When Sb2SSeTe (C2/m, No. 12) (-2% biaxial strain in the (100) plane) is calculated with r²SCAN+D3(BJ), the mean atomic volume is 27.6 Å^3/atom.

We ran PET-OMat-S (machine-learned potential) on Pt2NiAgCo8 (P2/m, No. 10) and found that its mean atomic volume is 12.4 Å^3/atom.

When Ba2HfBiO6 (P-1, No. 2) (-2.4% biaxial strain in the (010) plane) is calculated with r2SCAN, the mean atomic volume is 15.1 Å^3/atom.

We ran HSE06+D3 on C4H3P3 (Pc) and found that its mean atomic volume is 16.8 Å^3/atom.

When Fe3CoNi2 (C2/m, No. 12) is calculated with PBEsol, the mean atomic volume is 10.8 Å^3/atom.

We ran HSE06+D3 on C6F4I2 (P21/c, No. 14) (at 1 GPa) and found that its mean atomic volume is 17.0 Å^3/atom. In the lab, C6F4I2 (P21/c) at ambient pressure shows a volume of 17.39 Å³/atom (180 K, diffraction).

We ran PBEsol on CaCuO2 (Cmmm, No. 65) (+1.5% biaxial strain in the (010) plane) and found that its mean atomic volume is 11.8 Å^3/atom.

When Au2CdGeS4 (Pmn21, No. 31) (+1.6% biaxial strain in the (100) plane) is calculated with r2SCAN, the mean atomic volume is 23.9 Å^3/atom.

We ran rev-vdW-DF2 on HBr (I4mm) and found that its mean atomic volume is 24.1 Å^3/atom. Experimentally, HBr (Cmc21) has a volume of 23.36 Å³/atom (diffraction).

When WPtNi2Al4 (R3m) (+0.75% uniaxial strain along [11-20]) is calculated with EAM (force field), the mean atomic volume is 15.0 Å^3/atom.

When Mn4GaPb3 (R3) is calculated with SevenNet-l3i5 (machine-learned potential), the mean atomic volume is 20.5 Å^3/atom.

We ran PET-OMat-S (machine-learned potential) on W3MoCu2Ru10 (P4/mmm, No. 123) and found that its mean atomic volume is 14.1 Å^3/atom.